{"compound": "Si-II (001) surface", "system": "film thickness 10.5 Å", "method": "revPBE", "remark": "doubtful: it includes the strain energy of another functional's geometry", "surface formation energy [J/m^2]": 0.72, "experiment": "Si (Fd-3m): surface energy = 1.24 J/m² (single crystal, solid-vapour)"}
{"compound": "rhombohedral InGaNSb (11-20) surface", "space_group": "R3m", "system": "film thickness 3.9 Å", "method": "vdW-DF-C09", "valence band maximum below the vacuum level [eV]": 4.99}
{"compound": "6H-perovskite LiBa3Ru2O9", "system": "Mo on the Ru site, 1 of 4 replaced", "method": "revPBE", "remark": "not the ground state; doubtful", "density of states N(E) averaged over approximately EF ± 0.4 eV [states/eV per atom]": 0.347, "spin polarization near the Fermi level [%]": 25.17}
{"compound": "1T-SnSe2", "space_group": "P-3m1", "method": "PET-OMat-S (machine-learned potential)", "remark": "doubtful: it includes the strain energy of another functional's geometry", "ΔHf [eV atom⁻¹]": -0.32, "experiment": "formation enthalpy = -120 kJ/mol, or -0.43 eV/atom (298 K, thermochemical tables)"}
{"compound": "cubic HfW (110) surface", "space_group": "Pm-3m", "system": "film thickness 7.0 Å", "method": "GGA-PBEsol", "nearest-neighbor distance averaged over all atoms [angstrom]": 2.796, "distance between the top and bottom atomic planes of the slab [angstrom]": 4.610, "shortest interatomic distance [angstrom]": 2.757}
{"compound": "CoSi2", "system": "(111) film, about 12 Å thick, with V for the outermost Si", "method": "GGA-PBE", "nearest-neighbor distance averaged over all atoms [angstrom]": 2.316, "thickness between the outermost atoms [angstrom]": 10.78, "shortest interatomic distance between a substituted site and the remainder of the film [angstrom]": 2.325}
{"compound": "rhombohedral Al2O3 (11-20) surface", "space_group": "R3m", "system": "film thickness 9.0 Å", "method": "DFT-LDA", "electron affinity χ [eV]": 3.62, "experiment": "Al2O3 (amorphous): electron affinity = 3 eV"}
{"compound": "trigonal Te (0001) surface", "space_group": "P3121", "system": "film thickness 11.9 Å", "method": "HSE06 hybrid DFT", "theoretical bandgap [eV]": 0.43, "experiment": "bulk Te (hexagonal, P3121): band gap = 0.33 eV"}
{"compound": "Pb4Zn2SeTe5", "space_group": "Pm", "system": "P substituting for Te (site 4 of 5), 10% P", "method": "GGA-PBE", "unit cell dimension a [angstrom]": 7.669, "b [angstrom]": 4.414, "lattice parameter c [angstrom]": 12.15, "average distance from the dopant site to its 4 nearest neighbors [angstrom]": 2.823, "volume change per atom [%]": -3.395}
{"compound": "rhombohedral GeSiCSn (11-20) surface", "space_group": "R3m", "system": "film thickness 3.7 Å", "method": "WC", "remark": "doubtful: it includes the strain energy of another functional's geometry", "surface formation energy [J/m^2]": 0.99}
{"compound": "FeB-type TiSi (010) surface", "space_group": "Pnma", "system": "film thickness 5.4 Å", "method": "RPBE", "theoretical bandgap [eV]": 0.00, "experiment": "bulk TiSi (Pnma): band gap = 0 eV (metallic, no gap)"}
{"compound": "TiO2(B)", "space_group": "C2/m", "system": "(100) surface, film thickness 17.6 Å", "method": "GGA-PBE", "electron affinity χ [eV]": 4.71, "experiment": "TiO2 (phase not stated): electron affinity = 4.1 eV"}
{"compound": "monoclinic Ge4STe3", "space_group": "Pm", "method": "rVV10", "calculated density [g/cm³]": 5.239, "nearest-neighbor distance averaged over all atoms [angstrom]": 2.740, "unit cell dimension a [angstrom]": 4.424, "b [angstrom]": 4.181, "lattice parameter c [angstrom]": 12.13, "β angle of the conventional unit cell [deg]": 94.76}
{"compound": "Zn3CdSe2S2", "space_group": "Pm", "method": "revPBE+D3", "me* [m_e]": 0.14}
{"compound": "trigonal Zn6Te5Se", "space_group": "P31m", "system": "In on the Zn site (site 3 of 3), In doping level: 5.56%", "method": "GGA-PBEsol", "remark": "doubtful", "total magnetic moment per cell [μB]": 0.240, "largest atomic spin magnetic moment [μB]": 0.044}
{"compound": "trigonal Zn5C2Te", "space_group": "P31m", "system": "neutral vacancy on the Zn sublattice (site 2 of 2), biaxially strained by -2% in the (0001) plane (ordered-cell indices), supercell of 24 atoms, chemical potentials of the pure elements", "method": "DFT-LDA", "formation energy E_f [eV]": 2.11}
{"compound": "trigonal MoWN2", "space_group": "P3m1", "system": "Cr on the W site (site 1 of 2), 1 of 8 replaced", "method": "RPBE", "remark": "doubtful", "density of states N(E) averaged over approximately EF ± 0.4 eV [states/eV per atom]": 0.435}
{"compound": "rhombohedral MgZnO2 (10-10) surface", "space_group": "R-3m", "system": "film thickness 3.5 Å", "method": "rigid-ion Morse (force field)", "surface formation energy [J/m^2]": 1.82}
{"compound": "orthorhombic Mo3VS8", "space_group": "Imm2", "system": "W on the Mo site (site 2 of 2), 1 of 6 replaced", "method": "PBE+D3(BJ)", "ΔE_sub [eV]": 0.14}
{"compound": "orthorhombic Ta2O5 (110) surface", "space_group": "Cmmm", "system": "film thickness 7.4 Å", "method": "HSE06@PBE", "electron affinity χ [eV]": 3.29, "experiment": "Ta2O5 (phase not stated): electron affinity = 3.3 eV"}
{"compound": "Mo", "space_group": "Im-3m", "system": "(111) surface, 7.3 Å film", "method": "DFT-LDA", "remark": "doubtful: it includes the strain energy of another functional's geometry", "surface formation energy [J/m^2]": 3.69, "experiment": "Mo (bcc, Im-3m): mean surface energy = 2.2 J/m²"}
{"compound": "trigonal Ag5Pb2O6", "space_group": "P-31m", "system": "neutral N in an interstitial position, supercell of 26 atoms", "method": "GGA-PBEsol", "density of states N(E) averaged over approximately EF ± 0.4 eV [states/eV per atom]": 0.169}
{"compound": "rock-salt ScN", "space_group": "Fm-3m", "system": "neutral F in an interstitial position, 32-site supercell, μ_Sc at the Sc-rich limit", "method": "GGA-PBE", "formation energy E_f [eV]": 1.14}
{"compound": "SnSi3C4", "space_group": "P-43m", "method": "DFT-LDA", "K0 [GPa]": 203}
{"compound": "graphite (C)", "space_group": "P63/mmc", "system": "sheet, 5 layers", "method": "DFT-LDA", "work function φ [eV]": 4.51, "experiment": "C (graphene monolayer, P63/mmc): work function = 4.4 eV (monolayer, UPS)"}
{"compound": "trigonal Pt2Rh (0001) surface", "space_group": "P-3m1", "system": "film thickness 6.8 Å", "method": "GGA-PBEsol", "density of states N(E) averaged over approximately EF ± 0.2 eV [states/eV per atom]": 2.182}
{"compound": "ZrMoTe4", "space_group": "P21/m", "system": "neutral Zr vacancy, 24-atom cell", "method": "r²SCAN+rVV10", "avg. 1NN radial relaxation around the defect (+ outward, − inward) [angstrom]": -0.072, "displacement d_max of the most displaced host atom [angstrom]": 0.558}
{"compound": "monoclinic Ta3Hf2MnSb2", "space_group": "Pm", "method": "vdW-DF", "theoretical bandgap [eV]": 0.00}
{"compound": "rock-salt NbC", "space_group": "Fm-3m", "system": "neutral C interstitial, supercell of 32 atoms", "method": "GGA-PBEsol", "density of states N(E) averaged over approximately EF ± 0.4 eV [states/eV per atom]": 0.349}
{"compound": "tetragonal SnWO4 (110) surface", "space_group": "I41md", "system": "film thickness 4.8 Å", "method": "r2SCAN meta-GGA", "remark": "doubtful: the cells may differ in a second way, such as a distortion that only some of them made, so their differences needn't come from the stated change", "valence band maximum below the vacuum level [eV]": 6.52}
{"compound": "NiB", "space_group": "Cmcm", "system": "(001) surface, 5.9 Å film", "method": "GGA-PBE", "density of states N(E) averaged over approximately EF ± 0.2 eV [states/eV per atom]": 0.331}
{"compound": "alpha-LiFeO2-type LiInO2", "method": "PBE+rVV10L", "remark": "doubtful: it includes the strain energy of another functional's geometry", "ΔHf [eV atom⁻¹]": -1.78}